We ran r²SCAN+D4 on BiCaBaBr in R-3m, no. 166 and found that its hole effective mass (harmonic mean over directions) is 1.521 m₀. When Be₂KBO₃F₂ in R32, no. 155 is calculated with DFT (r2SCAN), the volume per atom is 11.6 Å³/atom. As measured, it has a volume of 11.78 Å³/atom (diffraction).